DFT results

1. CdHgO2 (R-3m): DFT-PBEsol cell volume per atom 16.5 Å³/atom [lab value: CdHgO2 (C2/m): volume 15.04 Å³/atom (diffraction)]